{"compound": "GeHf3Si5", "space_group": "C2", "system": "fixed Ti3Si5Ge cell", "method": "DFT (PBEsol)", "elastic Debye temperature θD [K]": 515.9}
{"compound": "ordered AlP0.5Sb0.5", "space_group": "P3m1", "method": "r2SCAN meta-GGA", "elastic Debye temperature θD [K]": 379.8}
{"compound": "Sr4Ni3As", "space_group": "Pmm2", "method": "DFT (PBEsol)", "elastic Debye temperature θD [K]": 228.4}
{"compound": "Mg3O6W", "space_group": "R3", "method": "r2SCAN meta-GGA", "elastic Debye temperature θD [K]": 600.0}
{"compound": "CGe3Si6", "space_group": "Imm2", "method": "PET-OMAD-S (machine-learned potential)", "elastic Debye temperature θD [K]": 486.9}
{"compound": "MgMn2SSe2", "space_group": "Imm2", "method": "DFT (PBEsol)", "remark": "not the ground state", "elastic Debye temperature θD [K]": 225.1, "harmonic mean of the directional hole effective masses [m0]": 0.309}
{"compound": "PbRu2Sn3", "space_group": "Fmm2", "method": "r2SCAN meta-GGA", "elastic Debye temperature θD [K]": 294.7}
{"compound": "CdK2P2Rb2", "space_group": "R-3m", "method": "BEEF-vdW", "elastic Debye temperature θD [K]": 166.2}
{"compound": "SrScAgTe3", "space_group": "C2/m", "method": "MACE-MPA-0+D3(BJ) (machine-learned potential)", "elastic Debye temperature θD [K]": 204.6}
{"compound": "Ni3Sn", "space_group": "I4/mmm", "method": "DFT (PBEsol)", "elastic Debye temperature θD [K]": 384.4}
{"compound": "AlF6Tl", "space_group": "R-3", "method": "HSE06 hybrid DFT", "elastic Debye temperature θD [K]": 315.2}
{"compound": "NaAlTe2", "space_group": "P-3m1", "method": "r2SCAN meta-GGA", "elastic Debye temperature θD [K]": 240.3}
{"compound": "Al5Ru6Si", "space_group": "Cmmm", "method": "DFT (PBEsol)", "elastic Debye temperature θD [K]": 539.2}
{"compound": "Au3Cu", "space_group": "P63/mmc", "method": "MACE-MPA-0 (machine-learned potential)", "elastic Debye temperature θD [K]": 156.4}
{"compound": "N3Sc2Ti", "space_group": "Cmmm", "method": "r2SCAN meta-GGA", "elastic Debye temperature θD [K]": 937.9}
{"compound": "ordered SrMg0.5Cd1.5", "space_group": "Cm", "system": "fixed Sr2MgAl3 cell", "method": "DFT (PBEsol)", "elastic Debye temperature θD [K]": 185.0}
{"compound": "As4BIn3", "space_group": "Cm", "method": "SevenNet-l3i5+D3(BJ) (machine-learned potential)", "elastic Debye temperature θD [K]": 197.8}
{"compound": "SrCaNI", "space_group": "R3m", "method": "PET-OMat-S (machine-learned potential)", "elastic Debye temperature θD [K]": 280.6}
{"compound": "C4H14I2CoN2O6", "space_group": "P21/c", "method": "r2SCAN meta-GGA", "elastic Debye temperature θD [K]": 228.3}
{"compound": "ordered Ba0.8Ca0.2O", "space_group": "I4/m", "method": "DFT (PBEsol)", "elastic Debye temperature θD [K]": 324.6}
{"compound": "SbSc2Te", "space_group": "R-3m", "method": "DFT-LDA", "elastic Debye temperature θD [K]": 305.3}
{"compound": "B4Rh2Ta", "space_group": "Immm", "method": "DFT (PBEsol)", "elastic Debye temperature θD [K]": 623.4}
{"compound": "Ge2In4La3", "space_group": "C2/m", "method": "r2SCAN meta-GGA", "elastic Debye temperature θD [K]": 254.3}
{"compound": "InPo2Sc", "space_group": "P-3m1", "method": "DFT (PBEsol)", "elastic Debye temperature θD [K]": 162.3}
{"compound": "Al2SSeTe", "space_group": "Cm", "system": "fixed Ga2SSeTe cell", "method": "vdW-DF2", "elastic Debye temperature θD [K]": 241.5}
{"compound": "Pd4TiV", "space_group": "C2/m", "method": "DFT (PBEsol)", "elastic Debye temperature θD [K]": 368.2}
{"compound": "CGe3Si4", "space_group": "P3m1", "method": "r2SCAN meta-GGA", "elastic Debye temperature θD [K]": 487.1}
{"compound": "Cs2HgK2Sb2", "space_group": "R-3m", "method": "DFT (PBEsol)", "elastic Debye temperature θD [K]": 96.39}
{"compound": "Bi2Sb4O8BrCl", "space_group": "I4/mmm", "system": "on the lattice of In2Sb4O8BrCl", "method": "r2SCAN meta-GGA", "elastic Debye temperature θD [K]": 345.0}
{"compound": "AgAlCd2Se4", "space_group": "I-42m", "method": "DFT-LDA", "elastic Debye temperature θD [K]": 193.4}
{"compound": "C40 NbSi2", "space_group": "P6222", "lab value": "Debye temperature 688 K (from elastic constants, resonant ultrasound)", "method": "PET-OMat-S (machine-learned potential)", "elastic Debye temperature θD [K]": 629.3}
{"compound": "BaIrLa2", "space_group": "R-3m", "system": "fixed BaLa2Co cell", "method": "DFT (PBEsol)", "elastic Debye temperature θD [K]": 121.5}